Formula, Space group, Case, Functional, Remark, Result, expt.
TiCoNiZn intermetallic, #119, "manganese incorporated on the cobalt sublattice (Mn_Co), 1/8 substitution", r2SCAN, -, D(E) averaged from about 0.4 eV below to about 0.4 eV above E_F 0.561 states/eV per atom, -
LaTa2Fe3 intermetallic, #123, "(110) slab, t_film = 6.4 Å", PBEsol, -, D(E) averaged from about 0.2 eV below to about 0.2 eV above E_F 1.153 states/eV per atom; spin polarisation in the vicinity of the Fermi level -48.31 %; maximum local spin moment 1.314 μ_B, -
Pt4NiAg intermetallic, #123, "(110) slab, t_film = 5.8 Å", r2SCAN, -, D(E) averaged from about 0.2 eV below to about 0.2 eV above E_F 1.163 states/eV per atom; spin polarisation in the vicinity of the Fermi level -26.55 %; maximum local spin moment 1.059 μ_B, -
nickel gallium selenide (Ni5GaSe2), #139, "2D form, 2 ML", rVV10, -, D(E) averaged from about 0.2 eV below to about 0.2 eV above E_F 0.547 states/eV per atom, -
Ag3NbSe2Te2, #35, "neutral niobium antisite on the tellurium site (Nb_Te), supercell of 32 atoms", WC, -, net spin magnetization integrated over the cell 3 μ_B; maximum local spin moment 2.198 μ_B, -
tiemannite (HgSe), -, "cobalt incorporated on the mercury sublattice (Co_Hg), 12.5% Co doping", HISS, -, calculated max. energy gap near E_F 0.487 eV; calculated electronic gap between occupied and empty levels 0.487 eV; net spin magnetization integrated over the cell 3 μ_B; maximum local spin moment 2.683 μ_B, undoped HgSe (F-43m): band gap 0.0 eV (zero-gap material)
sodium scandium bismuth oxide (NaScBi2O6), #146, "tellurium incorporated on the bismuth sublattice (Te_Bi) (site 1 of 2), 25% Te doping", r2SCAN, doubtful, calculated max. energy gap near E_F 1.541 eV; calculated electronic gap between occupied and empty levels 0.281 eV, -
Y5PdAl4 intermetallic, #123, "(110) slab, t_film = 5.0 Å", PET-MAD-S 1.6 (machine-learned potential), -, surface formation energy 1.1 J/m2, -
Co4PdNi2 intermetallic, #8, -, v2-sregTM, -, D(E) averaged from about 0.4 eV below to about 0.4 eV above E_F 1.084 states/eV per atom; spin polarisation in the vicinity of the Fermi level -70.92 %; maximum local spin moment 1.867 μ_B, -
chalcopyrite AgGaSe2, #122, "hafnium incorporated on the silver sublattice (Hf_Ag), 1/8 substitution", LDA, -, calculated max. energy gap near E_F 0.237 eV; calculated electronic gap between occupied and empty levels 0.000 eV, "undoped AgGaSe2 (chalcopyrite, I-42d): band gap 1.8 eV (298 K)"
BaMg2AuZn intermetallic, #107, "(100) slab, t_film = 9.0 Å", HSE06, -, D(E) averaged from about 0.2 eV below to about 0.2 eV above E_F 0.516 states/eV per atom, -
hafnium zirconium antimonide (Hf2Zr3Sb3), #193, -, r2SCAN, -, a-axis lattice constant 8.455 Å; c-axis lattice parameter 5.735 Å, -
Li3TaO4, I-43m, -, evGW0@PBEsol, -, calculated max. energy gap near E_F 7.042 eV; calculated electronic gap between occupied and empty levels 7.042 eV, "Li3TaO4 (alloy, Fm-3m): band gap 4.65 eV"
Cs3Ag2Cl3Br2, I4/mmm, "(100) surface, 5.1 Å film", HSE06, -, average nearest-neighbor distance ⟨d_NN⟩ 2.903 Å; slab thickness between the outermost nuclei 3.368 Å; shortest nearest-neighbor distance 2.552 Å, -
SbS2, #12, "2D form, 2 ML", HSEsol, -, calculated E_g (direct) 1.936 eV, -
Sc3NiIn2, P4/mmm, -, PBEsol, doubtful, net magnetization 0.1 μ_B/atom, -
La2Ir intermetallic, -, "film, in (10-10) orientation,, with a thickness of about 11 Å", r2SCAN, -, WF 2.5 eV, -
U2Ni2In intermetallic, #127, "aluminum incorporated on the indium sublattice (Al_In), 1/6 substitution", r2SCAN, doubtful: it includes the strain energy of another functional's geometry, substitution energy E_sub -0.3 eV, -
HfGeO4(010) surface, #65, t_film = 13.3 Å, LAK, -, ionisation energy 7.7 eV, -
CaRh2Al2 intermetallic, #129, "(100) slab, t_film = 6.4 Å", PBEsol, -, WF 4.1 eV, -
MgZr2Au3, P4/mmm, -, PBEsol, -, D(E) averaged from about 0.2 eV below to about 0.2 eV above E_F 0.731 states/eV per atom, -
Fe3C-type Pt3Si, -, "cobalt incorporated on the platinum sublattice (Co_Pt) (site 2 of 2), 1/24 substitution", PBEsol, -, D(E) averaged from about 0.4 eV below to about 0.4 eV above E_F 0.386 states/eV per atom; spin polarisation in the vicinity of the Fermi level -11.69 %; net spin magnetization integrated over the cell 0.521 μ_B; maximum local spin moment 0.621 μ_B, -
HfTi3As2P2(11-20) surface, #156, t_film = 8.9 Å, r2SCAN+rVV10+SOC, -, WF 4.3 eV, -
Sc3SiC, #221, "arsenic incorporated on the silicon sublattice (As_Si), 1/7 substitution", r2SCAN+SOC, doubtful: it includes the strain energy of another functional's geometry, substitution energy E_sub -0.6 eV, -